First-principles data

HfGeO4 (hafnium germanate) (P-4m2) by GGA-PBEsol -> formation energy -2.5 eV per atom
Cs2IBr (Fm-3m), (001) biaxial strain, ε = +1.6% by LAK -> lowest ω_opt(Γ) (< 0 if imaginary) 54.09 cm-1
Zn2AsI (R3m) by r2SCAN+D3(BJ) -> harmonic average of the effective mass of holes over crystal directions 0.190 mₑ
Ba2BiTaS6 (Fm-3m), at 4 GPa by GGA-PBEsol -> atomic volume 25 A^3/atom
Sr3O2Te (P-3m1) by WC -> atomic volume 22 A^3/atom
L10 NiFe (P4/mmm) by GGA-PBE -> atomic volume 11 A^3/atom; vs measured: volume = 11.49 Å³/atom (diffraction)
Ag2MnF4 (I4/mmm), on the lattice of K2MnF4 by GGA-PBEsol -> total magnetic moment per atom 0.0 μB/atom
HfTiSe6, two-dimensional crystal, fixed HfTiS6 cell by GGA-PBEsol -> nearest-neighbor distance averaged over all atoms 2.528 Å, thickness between the outermost atoms 6.223 Å, average first-shell bond length around the Se site 2.594 Å
Pb2RuTaO6 (P4/mmm), -1% uniaxial strain along [001] by MACE-MPA-0 (machine-learned potential) -> strain energy 0.755 meV atom⁻¹, tension-positive uniaxial stress -1.819 GPa
ZrBr (zirconium monobromide) (R-3m), (0001) biaxial strain, ε = +2.4% by vdW-DF-cx -> atomic volume 25 A^3/atom; vs measured: unstrained ZrBr (R-3m): volume = 24.86 Å³/atom (diffraction)
SnO2 (tin dioxide) (P6_322) by DFT-LDA -> electron effective mass m* 0.48 mₑ; vs measured: SnO2 (P42/mnm): electron mass = 0.3 m_e (density-of-states)
Co7PtPd6 (P4/mmm) by EAM (force field) -> atomic volume 13 A^3/atom
Al8P7As (Pmm2) by MACE-MPA-0 (machine-learned potential) -> incompressibility 96 GPa
ScInGe (F-43m), fixed ScAuGe cell by vdW-DF-cx -> D(E) averaged from about 0.2 eV below to about 0.2 eV above EF 0.754 states/eV per atom, average Fermi velocity 4.699 10⁵ m/s
Cd5S2Se2Te (Imm2) by GGA-PBEsol -> computed minimum vertical band gap 0.256 eV
SnGe (P-6m2), (11-20) biaxial strain, ε = +1% by GGA-PBEsol -> unit-cell parameter a 4.332 Å, c lattice constant 7.176 Å, crystallographic density Dx 5.492 g/cm^3, nearest-neighbor distance averaged over all atoms 2.571 Å, shortest Sn nearest-neighbour distance 2.651 Å, largest Sn–ligand distance in the first coordination shell 2.858 Å
Fe2CoNiB2 (Pma2), (001) biaxial strain, ε = +0.5% by GGA-PBEsol -> atomic volume 9 A^3/atom
Ba2CaWO6 (barium calcium tungstate) (I4/m), (110) biaxial strain, ε = -3% by GGA-PBEsol -> atomic volume 14 A^3/atom; vs measured: unstrained Ba2CaWO6 (I4/m): volume = 14.76 Å³/atom (diffraction)
Sc2YAlO6 (R3) by GGA-PBEsol -> formation energy -3.4 eV per atom
Na4TeO5 (P-1) by HSE06@PBE -> computed band gap 3.6 eV
CoAl (cobalt aluminide) (Pm-3m), fixed RhAl cell by r2SCAN meta-GGA (remark: doubtful) -> total magnetic moment per atom 0.2 μB/atom
NaTaSO2 (P4/mmm), (110) biaxial strain, ε = +2% by DFT-LDA -> computed band gap 1.2 eV
CdHgSSe (P3m1) by PET-OMAD-S (machine-learned potential) -> lowest ω_opt(Γ) (< 0 if imaginary) 19.84 cm-1
ZnO (zinc oxide) (P4_2/mnm) by PBE+D3(BJ) -> computed band gap 0.8 eV; vs measured: ZnO (P63mc): band gap = 3.3 eV (298 K)